We ran DFT (PBEsol) on ScGaN2 (space group P3m1) and found that its average volume per atom is 12.8 Å3/atom.
We ran DFT (PBE) on Cu3CoNi2P3 (space group Amm2) and found that its average volume per atom is 12.0 Å3/atom.
When WSeS (space group P-3m1) is calculated with GFN1-xTB (tight binding) (remark: doubtful: it relaxed to a cell whose proportions differ from the given one's by over 8%), the average volume per atom is 17.9 Å3/atom.
When rutile HfO2 (space group P4_2/mnm) is calculated with vdW-DF2, the average volume per atom is 13.3 Å3/atom. As measured, HfO2 (P21/c) has a volume of 11.53 Å³/atom (diffraction).
When VNbO4 (space group Cmmm) is calculated with DFT (PBEsol), the average volume per atom is 10.8 Å3/atom.
We ran r2SCAN meta-GGA on Ir3Ge7-type Mo3Sb7 and found that its average volume per atom is 22.3 Å3/atom.
When In2HfSiO7 (space group Cm) is calculated with DFT (PBEsol), the average volume per atom is 13.5 Å3/atom.
We ran PBE+D3(BJ)-ATM on MoSi2-type Au2Al and found that its average volume per atom is 16.3 Å3/atom.